tetragonal intermetallic CaIn3Zn in No. 107 was studied in DFT (r2SCAN), where its calculated band-gap energy equals 0.00 eV.
Ga2GeSe in I-42d was studied in DFT (PBEsol), where its reciprocal of the direction-averaged inverse hole effective mass equals 0.064 m_0, its Hill shear modulus equals 32.13 GPa, its Hill-averaged Young's modulus equals 81.21 GPa, its elastic stiffness constant C11 equals 85.30 GPa, its elastic stiffness constant C12 equals 44.86 GPa and its elastic stiffness constant C13 equals 41.51 GPa.
Within DFT (r2SCAN), rhombohedral Y3N2 (yttrium nitride) in No. 166 is found to have an electronic density of states near the Fermi level (within about 0.2 eV) of 0.582 states/eV per atom, an unscreened plasma energy averaged over polarisation directions of 2.799 eV, a basal-plane Drude plasma energy ħω_p of 3.274 eV, a Drude plasma energy ħω_p along the c axis of 1.439 eV, a direction-averaged ρλ of 22.46 10⁻¹⁶ Ω m² and a basal-plane ρλ of 16.30 10⁻¹⁶ Ω m².
hexagonal intermetallic TiNiIn in No. 194 (at the lattice parameters of TiPtIn) was studied in DFT (r2SCAN), where its calculated band-gap energy equals 0.00 eV.
Within PET-MAD-S 1.6 (machine-learned potential), trigonal Al2Ga2N3As in No. 156 ((0001) in-plane biaxial strain of +2%) is found to have a lowest Γ-point phonon frequency excluding acoustic modes (imaginary reported as negative) of 81.73 cm⁻¹.
Within r²SCAN+D3(BJ), delta-GaSe in No. 186 is found to have a V/N of 24.6 Å3/atom. In experiments on GaSe (P63mc), the volume is 24.41 Å³/atom (diffraction).
BaCaAs2 in P-6m2 was studied in LC-ωPBE, where its calculated minimum direct band gap equals 5.507 eV.
orthorhombic intermetallic ZrV2Nb3 in No. 44 was studied in r²SCAN+D3(BJ) (remark: doubtful: it includes the strain energy of another functional's geometry), where its heat of formation equals 0.13 eV per atom.
trigonal Cd6S5Se in No. 156 was studied in DFT (r2SCAN), where its lowest Γ-point phonon frequency excluding acoustic modes (imaginary reported as negative) equals 23.67 cm⁻¹, its average lattice thermal conductivity at 300 K equals 7.501 W/(m·K), its lattice thermal conductivity perpendicular to the c axis at 300 K equals 8.158 W/(m·K) and its isotopically pure lattice thermal conductivity κ_pure at 300 K, averaged over x, y and z equals 7.755 W/(m·K).
Within rVV10, trigonal ZrPt3S8 (zirconium platinum sulfide) in No. 164 is found to have an effective mass of electrons of 0.51 m_0.
orthorhombic Mo3AlGa2Sb3 (molybdenum aluminum gallium antimonide) in No. 42 was studied in DFT (PBEsol), where its aggregate compressional wave velocity V_P equals 5.928 km/s, its polycrystalline transverse sound velocity equals 3.659 km/s and its Debye temperature from elastic wave velocities equals 468.2 K.
triclinic MgBi4O8 (magnesium bismuth oxide) in No. 2 ((001) in-plane biaxial strain of +2%) was studied in hybrid DFT (HSE06), where its lowest Γ-point phonon frequency excluding acoustic modes (imaginary reported as negative) equals 30.87 cm⁻¹.
rhombohedral BaCdO2 (barium cadmium oxide) in No. 166 was studied in DFT (PBEsol), where its Debye temperature from elastic wave velocities equals 200.4 K.
Lu2CS in P63/mmc was studied in DFT (r2SCAN), where its V/N equals 17.5 Å3/atom.
Within DFT (r2SCAN), trigonal Mg5ZnO6 (magnesium zinc oxide) in No. 164 ((0001) in-plane biaxial strain of +2.25%) is found to have an average lattice thermal conductivity at 300 K of 11.09 W/(m·K), a lattice thermal conductivity perpendicular to the c axis at 300 K of 13.09 W/(m·K), a lattice thermal conductivity κ_L along c at 300 K of 7.085 W/(m·K) and an isotopically pure lattice thermal conductivity κ_pure at 300 K, averaged over x, y and z of 11.51 W/(m·K).
Within hybrid DFT (HSE06), orthorhombic ZnSbInS4 in No. 74 is found to have a calculated band-gap energy of 0.93 eV.
Within r²SCANh, monoclinic SnCdAg2STe3 in No. 8 (-1% axial strain in the [010] direction) is found to have a calculated minimum direct band gap of 0.672 eV.
rhombohedral CsTlPb2Cl6 (cesium thallium lead chloride) in No. 146 was studied in r²SCANh, where its V/N equals 34.8 Å3/atom.
Within DFT (LDA), tetragonal intermetallic WCu4Al3 in No. 139 is found to have a V/N of 12.7 Å3/atom.
Within DFT (PBEsol), Ir2ZnAl in Fm-3m is found to have a V/N of 13.3 Å3/atom.
Within AM05, cubic TiPtSi (titanium platinum silicide) in No. 216 ((001) in-plane biaxial strain of +0.5%) is found to have a V/N of 16.6 Å3/atom.
Within DFT (r2SCAN), rhombohedral intermetallic Y2IrNi3 in No. 166 is found to have a bulk resistivity at room temperature of 38.2 μΩ cm.
Within MS0, C15 Zn2Mg is found to have a heat of formation of -0.18 eV per atom. Experimentally, Zn2Mg (P63/mmc) has a formation enthalpy of -32.7 kJ/mol (298 K, tin solution calorimetry).
Within PBEsol+DMFT, hexagonal intermetallic Ta4Nb3 in No. 191 is found to have a largest lasting magnetic moment of any d shell in the paramagnetic regime of 0.000 μ_B, a largest instantaneous d-electron local moment of 1.719 μ_B and a quasiparticle mass renormalisation of 1.029.